Computed values

r²SCAN run on Al5Ca2Ga2 (space group P4/mmm) finished: 450 nm reflectance = 69 %, 550 nm reflectance = 70 %, 633 nm reflectance = 66 %, 650 nm reflectance = 66 %
r²SCAN run on Au6Ca5Zn (space group Immm) finished: unscreened Drude plasma frequency ħω_p = 4.45 eV, unscreened plasma energy (minimum over polarisation directions) = 3.86 eV, lowest plasmon frequency = 11.16 eV, Q_LSP (−ε′/ε″) at 633 nm = 0.68, solar absorptance of an opaque sample = 31 %, visible light transmittance of a 10 nm film = 37 %
r²SCAN run on Ni2Sc2Zn3 (space group C2/m) finished: width of the photon-energy range with hyperbolic dispersion = 0.00 eV, mean imaginary part of the interband dielectric function from 800 to 2500 nm = 43
r²SCAN run on molybdenum dinitride (space group P-6m2) finished: K0 = 349 GPa [lab value: MoN2 (3-layer polytype, R3m): bulk modulus = 77 GPa (powder, 300 K, synchrotron XRD in diamond-anvil cell)]